{"formula": "sodium orthosilicate (Na₄SiO₄)", "sg": "#2", "case": "(101̄) surface plane", "xc": "DFT (r2SCAN)", "surface energy [J/m2]": 0.61}
{"formula": "ZrGe₂O₆", "sg": "#162", "xc": "DFT (r2SCAN)", "density [g/cm³]": 5.85, "energy above competing phases [meV/atom]": 32, "cohesive energy [eV/atom]": 5.80}
{"formula": "Mg5Ta3N8", "sg": "R-3m", "xc": "DFT (r2SCAN)", "contrast of the reflectance between polarisations at 633 nm [points]": 1}
{"formula": "NaAlTi₃O₈ (sodium aluminum titanium oxide)", "sg": "#8", "xc": "DFT (r2SCAN)", "net magnetic moment [μB/atom]": 0.00}
{"formula": "NiOsO₄ (nickel osmium oxide)", "sg": "#65", "xc": "DFT (r2SCAN)", "bulk modulus [GPa]": 198}
{"formula": "Sc-Fe-Co compound ScFeCo₂", "sg": "#225", "xc": "DFT (r2SCAN)", "bulk modulus [GPa]": 143}
{"formula": "MnCrTi(PO₄)₃", "sg": "#161", "xc": "r2SCAN+U", "remark": "the magnetic order is undecided", "net magnetic moment [μB/atom]": 0.11}
{"formula": "Sr₃GeO₅", "sg": "#108", "xc": "DFT (r2SCAN)", "calculated Kane energy of the transition across the least direct gap [eV]": 0.76}
{"formula": "La₄GeAsTe₂", "sg": "#166", "xc": "DFT (r2SCAN)", "volume [Å³/atom]": 32.5}
{"formula": "actinium nitride (AcN)", "sg": "#186", "xc": "hybrid DFT (HSE06)", "calculated least direct gap [eV]": 1.56, "calculated band gap with spin-orbit coupling [eV]": 0.84}
{"formula": "K₃NaSn₃Se₈ (potassium sodium tin selenide)", "sg": "#125", "xc": "r2SCAN+rVV10", "quadrupole splitting of ¹¹⁹Sn [mm/s]": 1.16}
{"formula": "Mg3TeO6", "sg": "R-3", "xc": "a fit to the RPA's screening (on r2SCAN's bands)", "inverse range of the screening [Å⁻¹]": 1.42}
{"formula": "thortveitite-type indium disilicate", "xc": "DFT (r2SCAN)", "remark": "without LO-TO splitting", "highest zone-center phonon frequency [cm-1]": 1152, "lab value": "highest zone-centre phonon 1175 cm⁻¹ (infrared spectroscopy)"}
{"formula": "Cs₂Zr(BO₃)₂", "sg": "#166", "xc": "DFT (r2SCAN)", "density [g/cm³]": 4.49, "energy above competing phases [meV/atom]": -5, "cohesive energy [eV/atom]": 6.11}
{"formula": "Mg₃Ru₂O₉ (magnesium ruthenium oxide)", "sg": "#2", "xc": "hybrid DFT (HSE06)", "calculated least direct gap [eV]": 1.71, "calculated band gap with spin-orbit coupling [eV]": 1.71}
{"formula": "MgSb (magnesium antimonide)", "sg": "#129", "case": "(001) surface plane", "xc": "DFT (r2SCAN)", "surface energy [J/m2]": 0.26}
{"formula": "Cd₄TeSeS₂", "sg": "#82", "xc": "r2SCAN+rVV10", "bulk modulus [GPa]": 55}
{"formula": "In₂V₂O₇ (indium vanadium oxide)", "sg": "#12", "case": "gap: HSE06, wavelength: 589, thickness: 500", "xc": "r2SCAN+U with independent particles and HSE06's gap, at 589 nm", "refractive index at 589 nm, if that lies below the direct gap": 2.648, "birefringence at 589 nm, if that lies below the direct gap": 1.392}
{"formula": "Tb-Mg compound Tb₂Mg", "sg": "#139", "xc": "DFT (r2SCAN)", "bulk modulus [GPa]": 38}
{"formula": "Ti₆ON₅", "sg": "#12", "xc": "DFT (r2SCAN)", "bulk modulus [GPa]": 277}
{"formula": "spiroffite-type Co₂Te₃O₈", "xc": "r2SCAN+U, with PBEsol+U's ε∞", "static dielectric constant": 15.8}
{"formula": "CuZn₃InS₅ (copper zinc indium sulfide)", "sg": "#1", "xc": "r2SCAN+rVV10", "volume [Å³/atom]": 20.0}
{"formula": "Ba3GeO", "sg": "Pnma", "xc": "DFT (r2SCAN)", "electronic permittivity by r2SCAN": 14.06}
{"formula": "ZnFeGe₂O₆", "sg": "#15", "xc": "r2SCAN+U", "remark": "without scattering by spins", "lattice thermal conductivity along a at 300 K by the Boltzmann equation in r2SCAN+U [W/(m K)]": 4.50, "lattice thermal conductivity along b at 300 K by the Boltzmann equation in r2SCAN+U [W/(m K)]": 4.11, "lattice thermal conductivity along c at 300 K by the Boltzmann equation in r2SCAN+U [W/(m K)]": 5.95, "lattice thermal conductivity in its best direction at 300 K by the Boltzmann equation in r2SCAN+U [W/(m K)]": 7.23, "mean lattice thermal conductivity with one isotope of each element at 300 K by the Boltzmann equation in r2SCAN+U [W/(m K)]": 5.10}